Calculated properties

HSE06 hybrid DFT predicts that Ti [P6/mmm] (+3.6% shear deformation between [11-20] and [1-100]) has a theoretical Eg of 0.00 eV. Experiment gives unstrained Ti (P63/mmc) a band gap of 0 eV (a metal, no gap). HSE06 hybrid DFT predicts that MgSc2GeN4 [I-42m] has a theoretical Eg of 4.00 eV.